First-principles data

According to r²SCAN+rVV10, Pb$_{2}$SeCl$_{2}$ [P$\bar{3}$m1, #164] has an enthalpy of formation of -1.08 eV atom⁻¹. According to DFT-r2SCAN, Mn2OBr2 [Fddd] has an enthalpy of formation of -1.41 eV atom⁻¹. According to DFT-r2SCAN, K$_{4}$AuTlSn$_{3}$ [Cc, #9] has an enthalpy of formation of -0.38 eV atom⁻¹. According to r²SCAN+rVV10, ordered Cs$_{0.5}$Li$_{0.5}$Br [P4/nmm, #129] has an enthalpy of formation of -1.90 eV atom⁻¹. As measured, TiSi2 (Fddd) has a formation enthalpy of -171 kJ/mol (solute-solvent drop calorimetry). At the DFT-r2SCAN level, C54 titanium disilicide shows an enthalpy of formation of -0.52 eV atom⁻¹. According to DFT-r2SCAN, CsAuSb [Cmcm, #63] has an enthalpy of formation of -0.56 eV atom⁻¹. At the DFT-r2SCAN level, LaZnAl$_{3}$ [I4mm, #107] shows an enthalpy of formation of -0.47 eV atom⁻¹. At the DFT-r2SCAN level, MgHfS$_{3}$ [Fddd, #70] shows an enthalpy of formation of -1.69 eV atom⁻¹. According to DFT-r2SCAN, NaMgAlI$_{6}$ [P$\bar{1}$, #2] has an enthalpy of formation of -1.06 eV atom⁻¹. According to r²SCAN+rVV10, BiSbPoS$_{2}$ [P2$_{1}$/c, #14] has an enthalpy of formation of -0.24 eV atom⁻¹. According to r²SCAN+rVV10, NaTe4 [P-1] has an enthalpy of formation of -0.32 eV atom⁻¹. At the DFT-r2SCAN level, SmCl2F [C2/c] shows an enthalpy of formation of -3.25 eV atom⁻¹. According to DFT-r2SCAN, Al$_{2}$Cr$_{2}$S$_{5}$ [R$\bar{3}$m, #166] has an enthalpy of formation of -1.07 eV atom⁻¹. According to DFT-r2SCAN, Li$_{3}$Ni$_{3}$NbO$_{8}$ [C2/m, #12] has an enthalpy of formation of -1.85 eV atom⁻¹. According to DFT-PBE, Tb$_{3}$Nb$_{2}$B$_{10}$ [P6/mmm, #191] (no spin) has an enthalpy of formation of -0.70 eV atom⁻¹. At the DFT-r2SCAN level, Ca$_{2}$Sn (dicalcium stannide) [P$\bar{6}$2m, #189] shows an enthalpy of formation of -0.74 eV atom⁻¹. According to DFT-PBE, LiVMoO$_{6}$ [Immm, #71] has an enthalpy of formation of -2.18 eV atom⁻¹. According to DFT-r2SCAN, GdFe2Ge2 [I4/mmm] has an enthalpy of formation of -0.45 eV atom⁻¹. In experiments on PtBr2 (phase not stated), the formation enthalpy is -80 kJ/mol, or -0.276 eV/atom (298 K). According to HSE06+D3, PtBr$_{2}$ (platinous bromide) [C2/m, #12] has an enthalpy of formation of -0.24 eV atom⁻¹. According to DFT-r2SCAN, Cu$_{5}$Co$_{3}$Mn$_{2}$S$_{8}$ [I$\bar{4}$2m, #121] has an enthalpy of formation of -0.45 eV atom⁻¹. At the DFT-r2SCAN level, RbCu2F7 [P2/c] shows an enthalpy of formation of -1.98 eV atom⁻¹. According to DFT-r2SCAN, PaSiO4 [I41/amd] has an enthalpy of formation of -3.41 eV atom⁻¹. At the DFT-r2SCAN level, CaFe$_{2}$PdO$_{5}$ [P4/mbm, #127] shows an enthalpy of formation of -1.70 eV atom⁻¹. At the DFT-PBE level, MgSn$_{2}$ [Immm, #71] shows an enthalpy of formation of -0.04 eV atom⁻¹.